Simulation summary

Ni5P4 (P63mc, No. 186) was studied in optB88-vdW//rev-vdW-DF2 (remark: not checked against measurements), where its formation energy (from solid Ni and black phosphorus) equals -0.45 eV/atom.
Ni31Si12 (P321) was studied in rev-vdW-DF2, where its formation energy equals -0.47 eV/atom. Experimentally, it has a formation enthalpy of -1850 kJ/mol.
MoSi2-type Ti2Zn (I4/mmm) was studied in rev-vdW-DF2 (remark: not checked against measurements), where its formation energy equals -0.16 eV/atom.
Within r2SCAN+rVV10//rev-vdW-DF2, W3O8 (Pbam, No. 55) (remark: not checked against measurements) is found to have a formation energy of -2.29 eV/atom. Experiment gives W3O8 (monoclinic) a formation enthalpy of -2274 kJ/mol (298 K).
Within RPBE//rev-vdW-DF2, cubic Hf3N4 (I-43d, No. 220) (remark: not checked against measurements) is found to have a formation energy of -1.30 eV/atom.
TiC (Fm-3m, No. 225) was studied in PBEsol on rescaled r2SCAN geometries, where its formation energy equals -0.92 eV/atom. Measurements on TiC (Fm-3m) find a formation enthalpy of -44.1 kcal/mol, or -0.956 eV/atom (298 K, composition TiC0.996, corrected with newer TiO2 formation heat, combustion calorimetry).
Within r2SCAN+rVV10//rev-vdW-DF2, Hf3Al2 (P42/mnm, No. 136) is found to have a formation energy of -0.38 eV/atom.
Within RPBE//rev-vdW-DF2, Co3B (Pnma, No. 62) (remark: not checked against measurements) is found to have a formation energy of -0.17 eV/atom.
Within rev-vdW-DF2, CaCl2-type PtO2 (remark: not checked against measurements) is found to have a formation energy of -0.61 eV/atom. Experiment gives PtO2 (phase not stated) a formation enthalpy of -0.4605 eV/atom.
Ta2N (P-31m) was studied in rev-vdW-DF2 (remark: not checked against measurements), where its formation energy equals -1.01 eV/atom. Experiment gives Ta2N (P-31m) a formation enthalpy of -270.7 kJ/mol (298.15 K, combustion bomb calorimetry).
Within optB88-vdW//rev-vdW-DF2, Sc2C3 (I-43d, No. 220) (remark: not checked against measurements; has imaginary modes) is found to have a formation energy of -0.41 eV/atom.
Within optB88-vdW//rev-vdW-DF2, Ta2B (I4/mcm) (remark: not checked against measurements; has imaginary modes) is found to have a formation energy of -0.50 eV/atom.
Within RPBE//rev-vdW-DF2, tetragonal Ni12P5 (remark: not checked against measurements; has imaginary modes) is found to have a formation energy (from solid Ni and black phosphorus) of -0.46 eV/atom.
Within rev-vdW-DF2, zincblende CoN (remark: not checked against measurements; has imaginary modes) is found to have a formation energy of 0.00 eV/atom.
B6C (Cmcm) was studied in rev-vdW-DF2 (remark: not checked against measurements), where its formation energy equals -0.04 eV/atom.
Within r2SCAN+rVV10//rev-vdW-DF2, W17O47 (P2/m) (remark: not checked against measurements; open d shells are described poorly without a U) is found to have a formation energy of -2.32 eV/atom.
Ti3Si (P42/n, No. 86) was studied in r2SCAN+rVV10//rev-vdW-DF2, where its formation energy equals -0.55 eV/atom.
Within PBEsol on rescaled r2SCAN geometries, TiAlN2 (I41/amd, No. 141) is found to have a formation energy of -1.52 eV/atom.
Within r2SCAN+rVV10//rev-vdW-DF2, PdF3 (R-3c) (remark: not checked against measurements; counts from a falsely ferromagnetic state of an element; open d shells are described poorly without a U) is found to have a formation energy of -1.49 eV/atom. When Pd2F6 (R-3) is measured, the formation enthalpy is -967.4 kJ/mol (298.15 K, fluorine bomb calorimetry).
Within rev-vdW-DF2, TiCl2 (R3m, No. 160) (remark: not checked against measurements) is found to have a formation energy of -1.73 eV/atom. Measurements on TiCl2 (P-3m1) find a formation enthalpy of -515.5 kJ/mol (assessment of solution and chlorination calorimetry).
Ti2N (P42/mnm, No. 136) was studied in RPBE on r2SCAN geometries, where its formation energy equals -1.18 eV/atom. As measured, Ti2N (P42/mnm) has a formation enthalpy of -397.4 kJ/mol (handbook value quoted as experimental).
Mo4P3 (Pnma, No. 62) was studied in rev-vdW-DF2 (remark: not checked against measurements), where its formation energy (from solid Mo and black phosphorus) equals -0.57 eV/atom.
Within optB86b-vdW on r2SCAN geometries, VN (P-6m2, No. 187) is found to have a formation energy of -1.37 eV/atom. In the lab, VN (B1, Fm-3m) shows a formation enthalpy of -217.3 kJ/mol.
Ni2Si (Pnma, No. 62) was studied in PBEsol on rescaled r2SCAN geometries, where its formation energy equals -0.63 eV/atom. Experimentally, it has a formation enthalpy of -33.6 kcal/mol (298 K).